DFT results

Task: estimate the DFT-PBE result for Sn2SSe (R-3m, No. 166).
Answer: V/N 26.7 Å^3/atom

Task: estimate the PBE+D3(BJ) result for Sr2OTe (R-3m).
Answer: V/N 25.6 Å^3/atom

Task: estimate the DFT-PBEsol result for NbTaS5 (Pmm2, No. 25) (remark: doubtful: it relaxed to a cell whose proportions differ from the given one's by over 8%).
Answer: V/N 26.8 Å^3/atom

Task: estimate the DFT-PBE result for MgNaBO3 (C2/c, No. 15).
Answer: V/N 10.3 Å^3/atom
Experiment gives it a volume of 10.02 Å³/atom (295 K, diffraction).

Task: estimate the PET-OMat-S (machine-learned potential) result for IrMo2ZrSi4 (Pm, No. 6).
Answer: V/N 15.0 Å^3/atom

Task: estimate the DFT-PBE result for Zr4HfN5 (I4/m, No. 87).
Answer: V/N 12.0 Å^3/atom

Q: What does rVV10 give for SiGe (P3m1, No. 156)?
A: The V/N is 22.3 Å^3/atom.

Q: What does PET-OMat-S (machine-learned potential) give for Hf4ZrCN4 (R3m) (+1.2% uniaxial strain along [1-100])?
A: The V/N is 12.0 Å^3/atom.

Q: What does DFT (LDA) give for SnSb2Se2Te2 (R-3m, No. 166) (+0.8% biaxial strain in the (0001) plane)?
A: The V/N is 27.5 Å^3/atom.

Task: estimate the DFT-PBE result for Al3PAs2 (I-4m2) (-0.75% uniaxial strain along [100]).
Answer: V/N 22.5 Å^3/atom

Task: estimate the GFN1-xTB (tight binding) result for NiCoSi2 (P4/mmm, No. 123).
Answer: V/N 11.7 Å^3/atom

Q: What does DFT-PBEsol give for HfZr2TiO8 (Pm)?
A: The V/N is 11.1 Å^3/atom.

Q: What does PET-OMat-S (machine-learned potential) give for AlGa2N3 (P3m1, No. 156)?
A: The V/N is 11.4 Å^3/atom.

Q: What does DFT-PBE give for MoRu11 (R32)?
A: The V/N is 13.9 Å^3/atom.

Task: estimate the PET-MAD-S 1.6 (machine-learned potential) result for Ra2SrP2O8 (R-3m).
Answer: V/N 15.2 Å^3/atom

Task: estimate the DFT-PBE result for ZrHfIn2Si2 (P-3m1, No. 164).
Answer: V/N 19.5 Å^3/atom

Task: estimate the DFT-PBE result for aluminum tantalate (AlTaO4) (C2/m, No. 12) (-3.6% biaxial strain in the (001) plane).
Answer: V/N 11.4 Å^3/atom
Experimentally, unstrained AlTaO4 (C2/m) has a volume of 11.73 Å³/atom (diffraction).

Q: What does DFT-PBEsol give for Pd2GeSi2 (I4/mmm)?
A: The V/N is 16.0 Å^3/atom.

Q: What does DFT-PBEsol give for Cu5Ca (P6/mmm, No. 191)?
A: The V/N is 14.6 Å^3/atom.

Q: What does PET-MAD-S 1.6+D3(BJ) (machine-learned potential) give for Al2Ga3P4As (Cm, No. 8) (+2% uniaxial strain along [001])?
A: The V/N is 20.8 Å^3/atom.

Q: What does MACE-MPA-0 (machine-learned potential) give for bilayer strontium ruthenate (Sr3Ru2O7) (I4/mmm, No. 139) (-2.4% uniaxial strain along [001])?
A: The V/N is 13.4 Å^3/atom.
Experiment gives unstrained Sr3Ru2O7 (I4/mmm) a volume of 12.96 Å³/atom (diffraction).

Task: estimate the GFN1-xTB (tight binding) result for Bi2Te2Se (R-3m) (-3% biaxial strain in the (0001) plane).
Answer: V/N 28.0 Å^3/atom

Task: estimate the SevenNet-0 (machine-learned potential) result for Ni3CoSi8 (Pm-3m, No. 221).
Answer: V/N 13.2 Å^3/atom

Task: estimate the DFT-r2SCAN result for Pt5Ba (P6/mmm, No. 191) (-1.5% biaxial strain in the (0001) plane).
Answer: V/N 19.1 Å^3/atom

Q: What does PBEsol+U give for cubic barium titanate (+3% biaxial strain in the (001) plane)?
A: The V/N is 13.4 Å^3/atom.
As measured, unstrained BaTiO3 (Pm-3m) has a volume of 13.14 Å³/atom (298 K, diffraction).

Task: estimate the DFT-PBE result for InSr2SbN4 (C2/m, No. 12) (+0.75% biaxial strain in the (001) plane).
Answer: V/N 15.1 Å^3/atom

Task: estimate the PET-MAD-S 1.6 (machine-learned potential) result for NiAs-type SnAu (+1% uniaxial strain along [11-20]).
Answer: V/N 23.0 Å^3/atom
As measured, unstrained SnAu (P63/mmc) has a volume of 22.35 Å³/atom (diffraction).

Task: estimate the DFT-r2SCAN result for gallium phosphide (GaP).
Answer: V/N 20.6 Å^3/atom
Experimentally, GaP (F-43m) has a volume of 20.24 Å³/atom (diffraction).

Q: What does PET-OMAD-S (machine-learned potential) give for A15 AuNb3 (+3% uniaxial strain along [110])?
A: The V/N is 17.4 Å^3/atom.
Experiment gives unstrained AuNb3 (Pm-3n) a volume of 17.66 Å³/atom (diffraction).

Q: What does PET-OMat-S (machine-learned potential) give for AgCuSn (I4mm)?
A: The V/N is 18.2 Å^3/atom.

Task: estimate the DFT-PBEsol result for ScGaO3 (R-3, No. 148) (-1.5% uniaxial strain along [11-20]).
Answer: V/N 10.6 Å^3/atom

Q: What does PET-OMAD-S (machine-learned potential) give for xenotime YPO4 (I41/amd)?
A: The V/N is 11.9 Å^3/atom.
As measured, it has a volume of 11.90 Å³/atom (diffraction).